Computed values

According to vdW-DF-C09, the (112̄0) facet of SnGeSeTe (R3m) (19.1 Å thick) has an electron affinity of 4.1 eV. According to GGA-PBE, Hf₂MnAs₂ (Cm) (remark: doubtful: it includes the strain energy of another functional's geometry) has a formation energy of -0.7 eV/atom. At the GGA-PBE level, the (101̄0) facet of Mn₃Ir (P6₃/mmc) (8.9 Å thick) (remark: doubtful) shows a density of states within about 0.2 eV of the Fermi level of 1.030 states/eV per atom. According to GGA-PBEsol, the (110) facet of B2 ScRh (Pm3̄m) (9.0 Å thick) has a work function of 4.1 eV. According to Vashishta (force field), the (101̄0) facet of WZ indium phosphide (14.6 Å thick) has a surface energy of 0.5 J/m2. As measured, InP (F-43m) has a surface energy of 0.86 J/m² ((110) face, fracture surface energy). At the LDA+SOC level, a free-standing 2D crystal of WReS₄ (Cm) (2 layers thick) shows a work function of 4.6 eV. At the r2SCAN+SOC level, a film, in (100) orientation, of Pt₂GeSi (ca. 7 Å thick, in the ordered crystal's own setting, outermost Ge sites occupied by Pb) shows a work function of 4.5 eV. At the PBE+D3(BJ) level, a free-standing 2D crystal of RhAsI (P3m1) (1 layer thick) shows a formation energy of -0.1 eV/atom. At the GGA-PBEsol level, an aluminum-for-silicon substitution (site 2 of 2) in SnSi₂Ge₃ (P3m1) (1 of 8 replaced) shows a substitution energy of 0.0 eV. According to EAM (force field), PtAgCu3 (R3m) (remark: without LO-TO splitting) has a highest zone-center phonon of 252 cm-1. At the GGA-PBEsol level, Sc₃AlN₄ (C2/m) shows a shortest distance between two atoms of 2.119 Å. According to PBEsol+D3(BJ), the (110) facet of rocksalt tin arsenide (12.1 Å thick) has a work function of 4.5 eV. At the GGA-PBE level, neutral zinc on the magnesium site in MgCdZnTe₃ (P3m1) (24-atom simulation cell) shows a mean outward shift of the defect site's first shell of neighbours of -0.096 Å and a largest shift of a host atom of 0.123 Å. According to GGA-PBE, karrooite (MgTi2O5) (Cmcm) has a lattice constant a of 3.755 Å, a lattice constant b of 9.814 Å, a lattice constant c of 10.12 Å, a density of 3.564 g/cm³, a mean distance to the nearest neighbour of 1.900 Å and a shortest distance between two atoms of 1.814 Å. As measured, it has a = 3.745, b = 9.728, c = 9.99 Å (diffraction, on the paper's own axes) and a density of 3.58 g/cm³. According to GGA-PBEsol, the (001) surface of Ti3CN2 (Immm) (9.0 Å film) has a work function of 3.1 eV. According to LAK, a neutral arsenic-site vacancy in In₂Ga₂N₃As (Pm) (32-atom simulation cell) has a theoretical widest gap near the Fermi level of 0.710 eV and a theoretical gap between filled and empty levels of 0.000 eV. At the MACE-MPA-0+D3(BJ) (machine-learned potential) level, Hf₄ZrTi₃S₁₆ (P3̄m1) shows a volume of 21 Å³/atom. At the LDA level, a sheet of Bi2Te3 (R-3m) (2 layers) shows a theoretical smallest direct gap of 0.552 eV. When bulk Bi2Te3 (R-3m) is measured, the smallest direct gap is 0.18 eV. At the PET-OMat-S (machine-learned potential) level, PtNiGeSi (P4mm) (remark: without LO-TO splitting) shows a highest zone-center phonon of 289 cm-1. According to GGA-PBEsol, the (0001) facet of lonsdaleite germanium (6.6-Å-thick slab passivated with hydrogen) has a surface energy relative to the bulk and H2 molecules of 0.296 J/m². According to MACE-MPA-0 (machine-learned potential), a neutral hydrogen interstitial in ferroelectric orthorhombic zirconia (supercell of 24 atoms, under oxygen-rich conditions) has a formation energy of 0.4 eV. At the LDA level, a film, in (110) orientation, of Au₅Ag (film thickness ~8 Å, {210}-oriented with respect to the parent cubic axes, Ni in place of the outermost Au) shows a work function of 4.9 eV. At the LDA level, the (111) facet of fluorite-type cobalt disilicide (Fm3̄m) (12.4 Å thick) shows a work function of 5.2 eV. In the lab, CoSi2 (Fm-3m) shows a work function of 4.4 eV. According to GGA-PBE, the (10-10) surface of ZrTi (P-3m1) (10.5 Å film) has a density of states within about 0.2 eV of the Fermi level of 1.483 states/eV per atom. At the GGA-PBEsol level, TiRu₃O₈ (Immm) shows a density of states within about 0.4 eV of the Fermi level of 0.616 states/eV per atom. At the PET-OMat-S (machine-learned potential) level, CoCuSi₂ (Pmc2₁) (remark: doubtful: it relaxed to a cell whose proportions differ from the given one's by over 8%) shows a shear modulus (Hill average) of 59.07 GPa, a Young's modulus (Hill average) of 155.8 GPa and a Poisson's ratio (Hill average) of 0.319. According to GGA-PBEsol, a free-standing 2D crystal of platinum disulfide (PtS₂) (P3̄m1) (2 layers thick) has an electron affinity of 4.6 eV. At the GGA-PBEsol level, the (010) facet of MgCdZn₂Te₄ (Cm) (6.6 Å thick) shows an ionization potential of 5.3 eV. According to HSEsol, a film, in (110) orientation, of zinc sulfide (ZnS) (roughly 10 Å in thickness, outermost S sites occupied by Se) has an electron affinity of 3.2 eV. At the r2SCAN+rVV10 level, a free-standing 2D crystal of tin monoxide (SnO) (Pmn2₁) (2 layers thick) shows a theoretical smallest direct gap of 2.711 eV. When bulk SnO (P4/nmm) is measured, the smallest direct gap is 2.27 eV. At the r2SCAN+D4 level, a sheet of skippenite (Bi2Se2Te) (R-3m) (1 layer) (remark: doubtful: it includes the strain energy of another functional's geometry) shows a formation energy of -0.3 eV/atom. At the r²SCAN level, CdCoC2O6 (R-3) shows an electron effective mass of 2.66 m_e.